Simulation summary

Formula	Symmetry	System	experiment	Functional	Remark	Result
Cu4Ge2SeSTe4	No. 8	-	-	GGA-PBEsol	-	mean atomic volume 23.8 Å³ per atom
CoAg2SiTe4	No. 121	+1.6% (001) biaxial strain	-	HSE06	-	net magnetization 0.37 μB per atom
Mg2Hg2Se3Te	R3m	-	-	PET-OMat-S (machine-learned potential)	-	mean atomic volume 30.3 Å³ per atom
BiSe2	No. 12	+1.5% (001) biaxial strain, out-of-plane dimension fixed	-	HSE06+D3(BJ)	-	calculated minimum vertical band gap 1.299 eV
Sn5Co2Sc4	No. 12	lattice fixed to that of Y4Co2Sn5	-	r²SCAN	-	density of states within about 0.4 eV of the Fermi energy 0.627 states/eV per atom
Sc3CoAg2	Cmmm	+1.2% biaxial strain in the (001) plane	-	r2SCAN+rVV10	-	mean atomic volume 18.2 Å³ per atom
chalcopyrite CdSiP2	-	uniaxial [110] strain of -1.6%	unstrained CdSiP2 (chalcopyrite, I-42d): band gap = 2.21 eV	HSE06	-	calculated bandgap energy 2.08 eV
Ir3Ni	P4/mmm	-	-	r²SCAN	-	min. optical phonon freq. at Γ (imag. as negative) 105.7 1/cm
Tl3ScC3	No. 194	-	-	r2SCAN+rVV10	-	mean atomic volume 16.8 Å³ per atom
MgGeS2	No. 123	-	-	LDA	-	mean atomic volume 17.8 Å³ per atom
Co2PtCu8	C2/m	-	-	optPBE-vdW	-	net magnetization 0.28 μB per atom
Pt13Cr3	No. 38	lattice fixed to that of Cr3Ir13	-	r²SCAN	-	net magnetization 0.53 μB per atom
GaRhZr4	No. 124	-	-	GGA-PBEsol	-	density of states within about 0.4 eV of the Fermi energy 1.210 states/eV per atom
PdNiCo2Hf4	No. 25	-	-	r²SCAN	-	mean atomic volume 16.3 Å³ per atom
Al4GaPAs4	No. 160	+3.38% shear, axes [1-100] and [11-20]	-	PET-OMAD-S (machine-learned potential)	-	energy relative to the unstrained structure 3.264 meV/atom; shear stress τ 1.386 GPa
Sn3Ta2S3Se7	No. 156	-	-	TPSS	-	density of states within about 0.4 eV of the Fermi energy 0.293 states/eV per atom
Ca3SiO5	No. 140	-	Ca3SiO5 (Cm): volume = 13.36 Å³/atom (diffraction)	SevenNet-0 (machine-learned potential)	-	mean atomic volume 12.6 Å³ per atom
Sr3Pb3N2Bi2	No. 164	under 1 GPa	-	B3LYP	doubtful	calculated bandgap energy 0.60 eV
MgC2	P42/mnm	-	-	HLE17	-	reciprocal of the direction-averaged inverse hole effective mass 2.656 m0
VPO5	No. 129	-	VPO5 (phase not stated): formation enthalpy = -1658.5 kJ/mol (298 K)	LDA	doubtful: it relaxed to a cell whose proportions differ from the given one's by over 8%	ΔHf -2.57 eV per atom
Ni3Ti5	No. 123	+2.4% (001) biaxial strain	-	GGA-PBEsol	-	mean atomic volume 14.0 Å³ per atom
CdSnMg2Se4	No. 12	-0.75% (010) biaxial strain	-	GGA-PBEsol	-	calculated bandgap energy 0.19 eV
ZnBa2F6	No. 139	-	-	HSE06	-	calculated bandgap energy 7.20 eV
ordered Ba0.5Sr0.5Sn2	No. 10	-	-	BEEF-vdW	-	ΔHf -0.54 eV per atom